First-principles data

Crystal  Space group  System  Method  Remark  Result  expt.
hexagonal TaWS2Se2  No. 187  arsenic-on-sulfur substitution, As doping level: 25%  r2SCAN meta-GGA  -  density of states within about 0.4 eV of the Fermi energy 0.430 states/eV per atom  -
Heusler MnFe2Si  -  (110) surface, t_film = 5.8 Å  DFT-LDA  -  mean nearest-neighbour distance 2.323 Å; slab thickness d between the centres of the outermost atoms 3.965 Å; shortest nearest-neighbor distance 2.280 Å  -
MoO3  -  atomically thin sheet  r2SCAN+rVV10  -  E_vac − E_CBM 6.90 eV  -
monoclinic MoSeTe  No. 8  atomically thin sheet, 1 ML  r2SCAN+rVV10  -  E_vac − E_CBM 3.72 eV  -
monoclinic Hg3ZnSe2Te2  No. 8  (010) surface, t_film = 8.7 Å  WC  doubtful: it includes the strain energy of another functional's geometry  specific surface energy 0.26 J m⁻²  -
monoclinic NbAs2  No. 12  (010) surface, t_film = 3.4 Å  SevenNet-0 (machine-learned potential)  -  specific surface energy 0.85 J m⁻²  -
tetragonal Co2PdNi2  No. 107  (110) surface, t_film = 7.1 Å  DFT-LDA  -  specific surface energy 2.58 J m⁻²  -
rhombohedral BiSbSTe2  No. 160  -  optB86b-vdW  -  computed E_gap 0.50 eV  -
BaSrTi2O6  Amm2  -  r2SCAN meta-GGA  -  a 3.945 Å; cell length b 7.901 Å; unit-cell edge length c 7.988 Å  -
Al8Te4SeS3  -  neutral aluminum vacancy (site 3 of 4) in a sheet, supercell size: 32 atoms  r2SCAN meta-GGA  -  height difference Δz between the highest and lowest atoms 5.584 Å; average outward displacement of the defect's nearest neighbors -0.235 Å; displacement d_max of the most displaced host atom 1.613 Å  -
CaPd2As2  -  thin film exposing the (100) face, slab thickness of about 9 Å, indexed in the ordered cell, As atoms nearest the surface replaced with Ge  DFT-LDA  doubtful  density of states within about 0.2 eV of the Fermi energy 0.545 states/eV per atom  -
AgCuS2  P21/c  (010) surface, 7.2 Å film  DFT (PBEsol)  -  work function 5.27 eV  -
orthorhombic Ag3Al  No. 59  -  DFT (PBEsol)  -  V/N 16.2 A^3/atom  -
monoclinic InGaAl4N6  No. 8  neutral aluminum vacancy (site 2 of 4), supercell size: 36 atoms  DFT (PBEsol)  -  total spin magnetic moment of the cell 2.993 μ_B; maximum local spin moment 0.432 μ_B  -
TlGaSSe  -  arsenic-on-sulfur substitution in a sheet, As doping level: 11.1%  DFT-LDA  doubtful  work function 5.58 eV  -
monoclinic AgBP2S6  No. 5  -  rVV10  -  enthalpy of formation -0.20 eV per atom  -
trigonal Ge5Si  No. 156  gallium-on-silicon substitution, 1/4 substitution  PET-OMat-S (machine-learned potential)  -  substitution energy E_sub 0.08 eV  -
alpha-NaHg  -  cadmium-on-sodium substitution (14-fold site), Cd doping level: 25%  revPBE+D3(BJ)  -  density of states within about 0.4 eV of the Fermi energy 0.408 states/eV per atom  -
orthorhombic Zn3S2Se  No. 44  (100) surface, t_film = 5.8 Å  PBE0@PBE  -  E_vac − E_CBM 2.98 eV  -
tetragonal TiTaRuCo  No. 99  (110) surface, t_film = 4.4 Å  DFT (PBE)  -  mean nearest-neighbour distance 2.457 Å; slab thickness d between the centres of the outermost atoms 2.176 Å; shortest nearest-neighbor distance 2.420 Å  -
triclinic Pd4As3PBr4  No. 1  -  DFT (PBEsol)  doubtful: it includes the strain energy of another functional's geometry  ΔE_mix vs. P212121 PdPBr and P212121 PdAsBr 9.290 meV per atom  -
BN  P-6m2  sheet, 4 layers  HSE06 hybrid DFT  -  computed Eg (direct) 5.815 eV  BN (hexagonal layered, P63/mmc): smallest direct gap = 6.36 eV (film, 300 K, photocurrent excitation spectroscopy)
A-type Sc2O3  -  (0001) surface, t_film = 5.6 Å  SevenNet-0 (machine-learned potential)  -  specific surface energy 0.40 J m⁻²  -
tetragonal RuCoSi2  No. 123  -  DFT (PBE)  -  density of states within about 0.2 eV of the Fermi energy 0.480 states/eV per atom; average vF 3.801 10⁵ m/s  -